- Laves phase U₂Fe₃Ge: r2SCAN net magnetic moment 0.33 μB/atom; vs observed: saturation moment per atom 0.1667 μB (2 K, magnetisation)
- 3R-MoSe₂: r2SCAN+rVV10 net magnetic moment 0.00 μB/atom
- ZrOsSi [P-62m]: r2SCAN net magnetic moment 0.00 μB/atom
- Pu₂Ir₃Ga [R-3m]: r2SCAN (remark: the magnetic order is undecided) net magnetic moment 1.65 μB/atom
- L10 MnGa [P4/mmm]: r2SCAN net magnetic moment 0.00 μB/atom
- Ac₃Au₁₁ [Immm]: r2SCAN+rVV10 net magnetic moment 0.00 μB/atom
- Pb₂GeTe₃ [P3m1]: r2SCAN+rVV10 net magnetic moment 0.00 μB/atom
- SrSnTeO₆ [P312]: r2SCAN net magnetic moment 0.00 μB/atom
- Y₃P₂Se [P-3m1]: r2SCAN+rVV10 net magnetic moment 0.00 μB/atom
- CoNi₇Si₈ [P-1]: PBEsol net magnetic moment 0.00 μB/atom
- Cu₁₆In₇VO₃₂ [C2]: r2SCAN+U net magnetic moment 0.00 μB/atom
- MnFe₅Al₄ [C2/m]: r2SCAN net magnetic moment 0.00 μB/atom